DFT results

crystal, symmetry, system, functional, remark, result, experiment
ordered Cd0.75Zn0.25S0.5Se0.5, #6, "+2.4% biaxial strain parallel to (001), zero out-of-plane strain", GGA-PBEsol, -, average nearest-neighbour interatomic distance 2.492 Å; minimum distance from S to its nearest neighbors 2.377 Å; largest S–ligand distance in the first coordination shell 2.594 Å, -
ordered PbS0.75Se0.25, #65, biaxially strained by -1.5% in the (001) plane, HSE, doubtful: it includes the strain energy of another functional's geometry, ΔE vs. the undeformed cell 0.100 meV/atom, -
Pb2TiSnO6, #123, under an applied pressure of 2.5 GPa, GGA-PBE, doubtful, electron effective mass m* 0.74 m_0, -
Ga2AlN3, #156, biaxially strained by +2% in the (0001) plane, GW (G0W0@LDA), -, theoretical bandgap energy 3.39 eV, "Ga2AlN3 (alloy, P63mc): band gap = 4.09 eV (film, photoluminescence peak)"
RbAgF3, #221, "input structure: Cmmm, No. 65", SevenNet-0 (machine-learned potential), -, νH 0.362; polycrystalline P-wave velocity 3.503 km/s; transverse acoustic velocity vT in polycrystalline form 1.627 km/s; θD from elastic constants 210.6 K, -
HfSSe, P3m1, -0.5% biaxial strain in the (0001) plane, PBE+D3(BJ), -, ΔE vs. the undeformed cell 0.613 meV/atom; mean in-plane stress σ∥ (positive = tensile) -0.791 GPa, -
CoIn2, #15, -, RPBE, doubtful, DOS near EF (about ±0.4 eV) 0.933 states/eV per atom, -
WVS4, #187, -, DFT-LDA, -, DOS near EF (about ±0.2 eV) 0.505 states/eV per atom; maximum local spin moment 0.000 Bohr magnetons, -
SnO, #31, uniaxial strain ∥ [001]: -2%, revPBE+D3(BJ), doubtful: it relaxed to a cell whose proportions differ from the given one's by over 8%, theoretical bandgap energy 1.20 eV, "unstrained SnO (P4/nmm): band gap = 0.7 eV (indirect, approximate)"
Ba4PbO5, #139, -, SevenNet-0 (machine-learned potential), without LO-TO splitting, highest optical phonon frequency at Γ 367 cm⁻¹, -
ordered Ga0.75Al0.25P, #38, under an applied pressure of 4.5 GPa, rSCAN, -, cell volume per atom 19.6 Å³/atom, -
ordered Cs0.5Li0.5NbSe3, #155, -, GGA-PBE, doubtful: it includes the strain energy of another functional's geometry, ΔEf -0.68 eV/atom, -
C16 Zr2Rh, -, biaxially strained by -1.5% in the (001) plane, PET-OMat-S (machine-learned potential), -, lowest ω_opt(Γ) (< 0 if imaginary) 74.31 cm⁻¹, -
TlAlPAs, #156, -, SevenNet-0 (machine-learned potential), -, lowest ω_opt(Γ) (< 0 if imaginary) 19.65 cm⁻¹, -
SiGe, Ama2, +4.5% shear strain between [001] and [010], MACE-MPA-0 (machine-learned potential), without LO-TO splitting, highest optical phonon frequency at Γ 404 cm⁻¹, "Si0.5Ge0.5 (diamond-type random alloy, Fd-3m): highest zone-centre phonon = 490 cm⁻¹ (film, 300 K, Raman scattering)"
Li2GeO3, #36, biaxially strained by +1% in the (010) plane, rigid-ion Morse (force field), without LO-TO splitting, highest optical phonon frequency at Γ 910 cm⁻¹, -
anti-NiAs-type NbN, -, optimized from the NiAs prototype, GGA-PBE, -, crystal density 8.122 g/cm³; average nearest-neighbour interatomic distance 2.240 Å; a 2.935 Å; cell parameter along the c axis 5.861 Å; closest interatomic contact involving niobium 2.240 Å, "a = 2.967, c = 5.547 Å (δ', anti-NiAs type); NbN (fcc, Fm-3m): density = 8.4 g/cm³ (298 K)"
AuLiZn2, #225, -, GGA-PBE, -, compression modulus 83 GPa, -
BaYO3, #74, -, SevenNet-l3i5 (machine-learned potential), without LO-TO splitting, highest optical phonon frequency at Γ 618 cm⁻¹, -
ordered AlP0.375As0.625, #160, biaxially strained by +2% in the (0001) plane, GGA-PBEsol, -, electron effective mass m* 0.34 m_0, -
SnBrI, -, sheet, HSE06@PBE, doubtful, electron affinity χ 3.77 eV, -
YLuSi2O7, C2, -1.6% uniaxial strain along [001], PET-MAD-S 1.6 (machine-learned potential), -, ΔE vs. the undeformed cell 1.250 meV/atom; longitudinal stress in uniaxial tension (+) or compression (−) -1.933 GPa, -
ordered MnTe0.75Se0.25, #221, at the lattice parameters of Ca4Te3Se, DFT-LDA, -, DOS near EF (about ±0.2 eV) 0.108 states/eV per atom; spin polarization near the Fermi level 78.60 %; maximum local spin moment 4.771 Bohr magnetons, -
Sc3YIn2N6, #12, -, PET-OMAD-S (machine-learned potential), -, lowest ω_opt(Γ) (< 0 if imaginary) 133.5 cm⁻¹, -
Ga3Al2P4As, Cm, "+3% uniaxial strain along [001], other dimensions held", GLLB-SC, -, directional harmonic mean hole mass ⟨1/mh*⟩⁻¹ 0.291 m_0, -
YScAlN3, #156, -, r²SCAN+D3(BJ), -, compression modulus 210 GPa, -
Hg6S4SeTe, P3m1, -, MACE-MPA-0 (machine-learned potential), -, elastic stiffness coefficient c44 11.23 GPa, -
ordered Cd0.5Zn0.5S, #156, uniaxial strain ∥ [11-20]: +2%, GGA-PBE, -, electron effective mass m* 0.14 m_0, -
HfTi4Se10, P-3m1, at 1.5 GPa, LDA (VWN), -, DOS near EF (about ±0.4 eV) 0.316 states/eV per atom, -
In3NAs2, #156, -, GGA-PBE, -, DOS near EF (about ±0.2 eV) 0.137 states/eV per atom, -
YAlN2, #166, -, WC, -, directional harmonic mean hole mass ⟨1/mh*⟩⁻¹ 0.455 m_0, -
ThCr2Si2-type LaCo2P2, I4/mmm, -, GGA-PBE, -, net magnetic moment μ 0.16 μ_B/atom, saturation moment per atom = 0.16 μB